DFT results

| crystal | space group | system | functional | result | lab value |
|---|---|---|---|---|---|
| CuAlTe2 | I-42d | - | HSE06 | theoretical Eg 2.27 eV | band gap = 2.06 eV |
| trigonal InGeTe | P3m1 | - | r2SCAN+rVV10 | ρ_calc 6.65 g/cm^3; E_hull (compound itself excluded from the hull) 316 meV/atom; cohesive energy 3.03 eV atom⁻¹; DOS at EF 0.50 per eV per atom | - |
| monoclinic Zr5O2N5 | C2/m | - | r2SCAN | magnetic moment per atom 0.00 μ_B/atom | - |
| hexagonal MgCu2 | P63/mmc | - | r2SCAN | mean imaginary relative permittivity ε″ due to interband transitions in the 800–2500 nm range 40.7; average 700–1350 nm optical absorption per particle volume for a small spherical nanoparticle in water 1.3 μm² per μm³; average 400–700 nm optical absorption per particle volume for a small spherical nanoparticle in water 21.3 μm² per μm³ | - |
| monoclinic Y2GeO5 | C2/c | - | HSE06 | highest principal lattice thermal conductivity at 300 K from the Peierls–Boltzmann equation with the HSE06 hybrid functional 3.46 W/m-K | - |
| Ca2Al3Sn | R-3m | - | r2SCAN | width of the hyperbolic energy window 0.00 eV; C* (CIE L*C*h) 3; L* 80.8; colour coordinate a* 2; b* (yellowness/blueness) 3; minimum plasma frequency over polarization directions 5.01 eV | - |
| rhombohedral NbMoS4 | R3m | - | r2SCAN | energy width ΔE of the transparent range above the lowest plasmon resonance 0.12 eV; width of the hyperbolic energy window 0.27 eV; C* (CIE L*C*h) 9; L* 66; colour coordinate a* 0.00; b* (yellowness/blueness) -9 | - |
| tetragonal Ba2HfO4 | I4/mmm | - | r2SCAN | BTE-calculated LTC along the a axis at 300 K using r2SCAN 5.12 W/m-K; BTE-calculated b-direction phonon thermal conductivity κph at 300 K in r2SCAN 5.12 W/m-K; r2SCAN BTE lattice thermal conductivity along c at 300 K 3.54 W/m-K; MFP below which phonons contribute 50% of κ_lat at 300 K (r²SCAN, BTE) 28.5 nm; mean κ_lat at 300 K with no phonon–isotope scattering (r2SCAN phonon BTE) 4.60 W/m-K; fractional four-phonon contribution to the inverse lifetime of heat-carrying phonons at 300 K from Boltzmann transport theory at the r2SCAN level 12.9 % | - |
| cubic HfNi5 | F-43m | - | r2SCAN | ρ_calc 10.85 g/cm^3; E_hull (compound itself excluded from the hull) 19 meV/atom; cohesive energy 5.25 eV atom⁻¹; DOS at EF 0.70 per eV per atom | - |
| hexagonal CaPd2Ga | P63/mmc | - | revTPSS | heat of formation -0.68 eV atom⁻¹ | - |
| cubic SnS2 | Fd-3m | - | r2SCAN+rVV10 | V/N 23.2 Å3/atom | - |
| monoclinic IrWO6 | P21/c | - | r2SCAN | heat of formation -1.40 eV atom⁻¹ | - |
| L21 Co2MnAl (210) surface | - | - | r2SCAN | electron work function 4.34 eV | - |
| orthorhombic ScAlN2 | Pmc21 | temperature: 300 | Boltzmann equation in PET-MAD, on a structure that the potential relaxed and DFT didn't | direction-averaged lattice thermal conductivity at 300 K from the phonon BTE with a machine-learning interatomic potential 48.64 W/m-K; maximum directional lattice thermal conductivity κ_lat at T = 300 K (BTE with MLIP force constants) 56.85 W/m-K; smallest principal value of the MLIP-based BTE lattice thermal conductivity tensor at 300 K 37.09 W/m-K; κL,max/κL,min at 300 K (MLIP, BTE) 1.53; direction-averaged LTC in the isotopically pure limit at 300 K (MLP-based phonon BTE) 48.66 W/m-K; mean relative phonon linewidth at 300 K (BTE, machine-learning potential) 0.56 % | - |
| Au2AsP2 | C2/m | (001) surface | r2SCAN | electron work function 4.83 eV | - |
| orthorhombic Mg2VN3 | Cmc21 | - | full matrix elements in PBEsol, on HSE06's bands | hole mobility calculated with full matrix elements 22 cm²/(V s) | - |